Computed values

ZnTe, +1.6% uniaxial strain along [001], other dimensions held by DFT-PBE (remark: without LO-TO splitting) → maximum zone-center phonon frequency (no LO-TO splitting) 164 cm-1; vs expt.: unstrained ZnTe (zinc blende, F-43m): highest zone-centre phonon 177 cm⁻¹ (single crystal, 300 K, off-resonance Raman)
Ca2SrZr3O9 in P4/mmm by DFT-PBE (remark: without LO-TO splitting) → maximum zone-center phonon frequency (no LO-TO splitting) 793 cm-1
TaIrCo2 in P4/mmm by r2SCAN+rVV10 (remark: without LO-TO splitting) → maximum zone-center phonon frequency (no LO-TO splitting) 252 cm-1
Ag2GaAlO4 in P-3m1 by DFT-PBEsol (remark: without LO-TO splitting) → maximum zone-center phonon frequency (no LO-TO splitting) 723 cm-1
beta-InSe in P63/mmc, -1.5% biaxial strain in the (0001) plane by PBE+D3 (remark: without LO-TO splitting) → maximum zone-center phonon frequency (no LO-TO splitting) 228 cm-1; vs expt.: unstrained InSe (P63/mmc): highest zone-centre phonon 227 cm⁻¹ (micro-Raman at room temperature)
GaBP2 in R3m, -0.5% uniaxial strain along [0001] by MACE-MPA-0 (machine-learned potential) (remark: without LO-TO splitting) → maximum zone-center phonon frequency (no LO-TO splitting) 555 cm-1
ordered In0.5Al0.5Sb in P-4m2, -2.25% biaxial strain in the (001) plane by DFT-PBEsol (remark: without LO-TO splitting) → maximum zone-center phonon frequency (no LO-TO splitting) 321 cm-1
AsI3 in P63 by PET-OMat-S+D3(BJ) (machine-learned potential) (remark: without LO-TO splitting) → maximum zone-center phonon frequency (no LO-TO splitting) 195 cm-1; vs expt.: AsI3 (R-3): highest zone-centre phonon 216 cm⁻¹ (solid-state vibrational spectra)
WPt3 in I4/mmm, -2.25% biaxial strain in the (001) plane by DFT-PBE (remark: without LO-TO splitting) → maximum zone-center phonon frequency (no LO-TO splitting) 199 cm-1
ordered In0.5Al0.5N in Pmc21 by DFT-PBEsol (remark: without LO-TO splitting) → maximum zone-center phonon frequency (no LO-TO splitting) 708 cm-1
SnTiSi2O8 in I-4m2 by SevenNet-l3i5 (machine-learned potential) (remark: without LO-TO splitting) → maximum zone-center phonon frequency (no LO-TO splitting) 1006 cm-1
layered perovskite KLaTiO4, at 5 GPa by DFT-PBEsol (remark: without LO-TO splitting) → maximum zone-center phonon frequency (no LO-TO splitting) 885 cm-1